Simulation summary

DFT-HSE06 predicts that Nb1 Se5 Te3 W3 (space group P3m1) (uniaxial strain ε = +1.5% along [0001]) has a calculated band gap of 0.00 eV.
PBEsol+DMFT gives ordered Fe5Al0.5Ga2.5 (space group Immm) a largest lasting moment of a d shell in the paramagnet of 1.841 μB and a largest instantaneous moment of a d shell of 2.352 μB.
DFT-HSE06 predicts that K2 Sb2 Se3 Te1 (space group P1) (lattice parameters set to Rb2Sb2TeSe3 values) has a mean distance to the nearest neighbour of 2.805 Å and a mean distance from the K site to its 6 nearest neighbours of 3.591 Å.
v2-sregTM predicts that InGaSe2Te (space group Cm) has a density of states within about 0.2 eV of the Fermi level of 0.104 states/eV per atom.
DFT-r2SCAN predicts that Co1 Li3 Ni12 (space group P4/mmm) has a volume of 10.5 Å³/atom.
v2-sregTM predicts that Sc5PdSn4 (space group P4/mmm) has a density of states within about 0.2 eV of the Fermi level of 0.919 states/eV per atom.
DFT-r2SCAN gives Ba2 In1 Zn2 (space group C2/c) an elastic Debye temperature of 161.4 K.
DFT-HSE06 predicts that B1 Cu1 S2 (space group I-42d) has a calculated band gap of 2.77 eV. In the lab, B1 Cu1 S2 (I-42d) shows a band gap of 3.61 eV (powder, UV-Vis diffuse reflectance).
HSE06+D3 gives C6H2Br2N2O (space group P212121) (at a pressure of 4 GPa) a lattice constant a of 3.744 Å, a lattice constant b of 6.311 Å, a lattice constant c of 26.29 Å, a density of 2.972 g/cm³, a mean distance to the nearest neighbour of 1.332 Å and a shortest distance from C to its first shell of neighbours of 1.077 Å. As measured, C6H2Br2N2O (P212121) has a = 4.098, b = 6.553, c = 26.857 Å (200 K, diffraction, on the paper's own axes).
EAM (force field) gives Co3Pd8 (space group C2/m) a lowest optical phonon at the zone centre (negative if imaginary) of 71.03 cm⁻¹.
vdW-DF-C09 predicts that Ba1 Cu2 O3 (space group Cmmm) (under biaxial strain of +1% in the (001) plane, other dimensions fixed) has a density of states within about 0.2 eV of the Fermi level of 0.306 states/eV per atom.
DFT (LDA) predicts that Al2 S2 Se3 Zn2 (space group P-3m1) (remark: doubtful: it includes the strain energy of another functional's geometry) has a formation energy of -0.81 eV/atom.
DFT-PBEsol predicts that Ba1 Ni1 O2 (space group Cmcm) (+2.4% isotropic strain within the (100) plane) has a mean in-plane stress, positive in tension of 4.081 GPa.
DFT-r2SCAN predicts that Ba1 Ca2 Sn1 (space group Cmcm) has a density of states within about 0.2 eV of the Fermi level of 0.352 states/eV per atom, a shear modulus (Hill average) of 12.99 GPa, a Young's modulus (Hill average) of 32.66 GPa, a Poisson's ratio (Hill average) of 0.257, a longitudinal speed of sound in a polycrystal of 3.377 km/s and a transverse speed of sound in a polycrystal of 1.930 km/s.
DFT-PBEsol gives ZrRuCoGa (space group F-43m) a lattice constant a of 6.109 Å, a density of 9.351 g/cm³ and a mean distance to the nearest neighbour of 2.645 Å.
DFT-PBEsol predicts that K3 Mg1 P2 Rb1 (space group R3m) (lattice parameters set to K3RbCdP2 values) has a calculated band gap of 0.53 eV.
LAK gives Hf1 P1 Ti1 (space group P-62m) (uniaxial strain ε = +1% along [11-20]) a volume of 16.4 Å³/atom.
DFT-HSE06 gives Ag1 F6 Ta1 (space group P42/mcm) a volume of 15.7 Å³/atom. In the lab, Ag1 F6 Ta1 (P42/mcm) shows a volume of 14.98 Å³/atom (diffraction).
r²SCAN+D4 predicts that K2SeCl2Br4 (space group I4/m) has a volume of 29.8 Å³/atom.
DFT-r2SCAN predicts that C1 Co2 Sc1 (space group P6222) has a density of states within about 0.4 eV of the Fermi level of 0.820 states/eV per atom.
SCAN+rVV10 predicts that Heusler MnPd2In (under biaxial strain of +3% in the (001) plane, other dimensions fixed) has a density of states within about 0.2 eV of the Fermi level of 0.420 states/eV per atom, a mean Fermi velocity of 8.389 10⁵ m/s, a spin polarisation near the Fermi level of -16.29 % and a largest spin moment on one atom of 4.208 μB. Experiment gives unstrained MnPd2In (cubic, Fm-3m) an ordered moment of 4.3 μB (for Mn, 4.2 K).
optB88-vdW predicts that CH8N4O4S (space group P-1) (at a pressure of 0.5 GPa) (remark: doubtful) has an electron effective mass of 5.99 m_e.
PET-MAD-S 1.6+D3(BJ) (machine-learned potential) predicts that PN2Br5 (space group P1) (remark: doubtful: the cell isn't fully relaxed) has a shear modulus (Hill average) of 3.27 GPa, a Young's modulus (Hill average) of 7.99 GPa and a Poisson's ratio (Hill average) of 0.223.
DFT-PBEsol gives Co1 Ge1 V1 (space group F-43m) (remark: without LO-TO splitting) a highest zone-center phonon of 302 cm-1.
DFT-r2SCAN gives Mg1 Pb2 Sn2 Te5 (space group R3m) a formation energy of -0.49 eV/atom.
optB86b-vdW predicts that Cd2HgS2Te (space group Cm) (remark: doubtful: it includes the strain energy of another functional's geometry) has a formation energy of -0.41 eV/atom.
DFT-r2SCAN predicts that ordered CdS0.5Te0.5 (space group Pmc21) has a volume of 30.0 Å³/atom.
DFT-r2SCAN gives Ge1 Hf3 Si2 Ti3 (space group P-62m) a volume of 17.3 Å³/atom.
DFT-PBEsol gives Co2 Ni3 Pd3 (space group Pm) a magnetic moment of 0.85 μB/atom.
rev-vdW-DF2 gives I2 O1 Te1 (space group P21/c) (at a pressure of 1 GPa) a hole mass (harmonic mean over directions) of 0.902 m_e.
DFT-HSE06 gives LaPd2Al2 (space group P4/nmm) (+1.5% biaxial strain in the (001) plane) a volume of 20.0 Å³/atom.
r²SCAN+rVV10 predicts that C7H7NO3Te (space group P-1) has a volume of 10.5 Å³/atom.